Simulation summary

At the r2SCAN meta-GGA level, MgPb<sub>3</sub>Se<sub>2</sub>Te<sub>2</sub> (space group #35) (remark: doubtful) shows a calculated smallest direct gap of 0.919 eV.

According to r2SCAN-L, Ni2In-type SrF2 (space group P63/mmc) (at 12 GPa) has a calculated smallest direct gap of 6.902 eV.

According to PBEsol0, MgZn5Se2Te4 (space group P3m1) has a calculated smallest direct gap of 2.269 eV.

According to DFT-LDA, InGa3BP5 (space group R3m) (-2.25% biaxial strain in the (11-20) plane) (remark: doubtful: the gap is so narrow that the bands may be crossed or inverted) has a calculated smallest direct gap of 0.126 eV.

According to PBE0, GeTeF<sub>6</sub> (space group #148) (at 15 gigapascals) has a calculated smallest direct gap of 3.935 eV.

According to r2SCAN0+SOC, NaK<sub>3</sub>ZrSe<sub>2</sub>S<sub>2</sub> (space group #35) has a calculated smallest direct gap of 4.338 eV and a median energy of the optical transitions of 7.494 eV.

At the mTASK level, ordered Cs<sub>0.5</sub>K<sub>0.5</sub>BaSb (space group #187) shows a calculated smallest direct gap of 2.158 eV.

At the GGA-PBEsol level, RbF (space group #225) (at the lattice parameters of CsF) shows a calculated smallest direct gap of 5.010 eV. In experiments on unstrained RbF (Fm-3m), the optical gap is 9.5 eV (lowest absorption peak).

According to GW (G0W0 from r2SCAN), ramsdellite TiO<sub>2</sub> (space group #62) (-1% biaxial strain parallel to (100)) has a calculated smallest direct gap of 4.292 eV. As measured, unstrained TiO2 (anatase, I41/amd) has a smallest direct gap of 3.98 eV (experiment quoted from earlier work).

According to HSE06 hybrid DFT, Li<sub>7</sub>TaO<sub>6</sub> (space group #146) has a calculated smallest direct gap of 6.367 eV and a hole mass (harmonic mean over directions) of 1.145 m_e.

At the sX-LDA level, ordered GaTe<sub>0.5</sub>S<sub>0.5</sub> (space group #160) (-3% strain along [1-100], no Poisson relaxation) shows a calculated smallest direct gap of 0.894 eV.

At the r2SCAN meta-GGA level, Ca<sub>2</sub>TiSnO<sub>6</sub> (space group #225) shows a calculated smallest direct gap of 3.651 eV.

According to HSE06 hybrid DFT, ScSb2O4Cl (space group P4/mmm) (on the lattice of LuSb2O4Cl) has a calculated smallest direct gap of 2.425 eV.

According to GGA-PBEsol, SnCl<sub>2</sub>F (space group #139) (at 2 gigapascals) has a calculated smallest direct gap of 1.682 eV.

According to GGA-PBEsol, HfOS (space group #198) (+3% uniaxial deformation along [001]) has a calculated smallest direct gap of 3.336 eV.

At the HSE06+D3(BJ) level, SnPt3S3Se5 (space group Pm) (+1% biaxial strain in the (001) plane) shows a calculated smallest direct gap of 1.219 eV.

At the HLE17 level, ordered PbS<sub>0.25</sub>Se<sub>0.25</sub>Te<sub>0.5</sub> (space group #123) shows a calculated smallest direct gap of 0.889 eV.

According to DD-PBE0, pyrite-type ZnO<sub>2</sub> has a calculated smallest direct gap of 5.106 eV and a median energy of the optical transitions of 12.61 eV.

At the HSE06+D3 level, C<sub>7</sub>H<sub>3</sub>ClN<sub>2</sub>O<sub>2</sub> (space group #2) shows a calculated smallest direct gap of 3.922 eV.

At the GGA-PBEsol level, Ba<sub>6</sub>SnO<sub>8</sub> (space group #225) (at the lattice parameters of Sr<sub>6</sub>SnO<sub>8</sub>) shows a calculated smallest direct gap of 1.346 eV.

At the rVV10 level, C<sub>8</sub>H<sub>18</sub>N<sub>2</sub>Te<sub>4</sub> (space group #12) shows a calculated smallest direct gap of 0.815 eV.

At the N12-SX level, monoclinic AgCNS (+1.5% uniaxial deformation along [100]) shows a calculated smallest direct gap of 3.718 eV.

At the HSE06 hybrid DFT level, Sr<sub>3</sub>NbN<sub>3</sub> (space group #63) shows a calculated smallest direct gap of 1.702 eV.

At the HSE12 level, NaCN (space group R3m) shows a calculated smallest direct gap of 7.733 eV.